First-principles data

r2SCAN gives ThNi intermetallic [Pnma, No. 62] a net spin moment of 0.0 Bohr magnetons per atom. HSE06 gives Ir4Se3Br6 [P1] a calculated minimum vertical gap between the valence and conduction bands of 2.16 eV. HSE06 gives ilmenite CdTiO3 [R-3, No. 148] a ΔE_f of -2.4 eV atom⁻¹. As measured, CdTiO3 (R-3) has a formation enthalpy of -1231 kJ/mol, or -2.551 eV/atom (298 K, Barin's thermochemical tables). r2SCAN gives delafossite CuFeO2 [R-3m] a net spin moment of 0.0 Bohr magnetons per atom. Measurements on it find a saturation moment per atom of 1.25 μB (delafossite, rhombohedral, powder, in a saturating field, 8 K, pulsed-field magnetization). r2SCAN predicts that L12 MnPt3 has a calculated band-gap energy of 0.0 eV. r2SCAN predicts that cesium scandium vanadium oxide (CsScV2O7) [R3m, No. 160] has a mean atomic volume of 18 A^3/atom. HSE06 predicts that Cu3VTeS3 [R3m, No. 160] has a calculated band-gap energy of 1.6 eV. r2SCAN gives LaBe2H7 [Pc] a ΔE_f of -0.3 eV atom⁻¹. r2SCAN+rVV10 predicts that Sr4C2Cl5 [Immm, No. 71] has a mean atomic volume of 26 A^3/atom. r2SCAN gives manganese selenide (MnSe) [Pa-3, No. 205] a net spin moment of 0.0 Bohr magnetons per atom. r2SCAN gives sodium nickel titanium oxide (NaNiTiO4) [P21/m, No. 11] a bulk modulus B of 83 GPa. r2SCAN gives beryllium boride (BeB2) [F-43m, No. 216] a net spin moment of 0.0 Bohr magnetons per atom.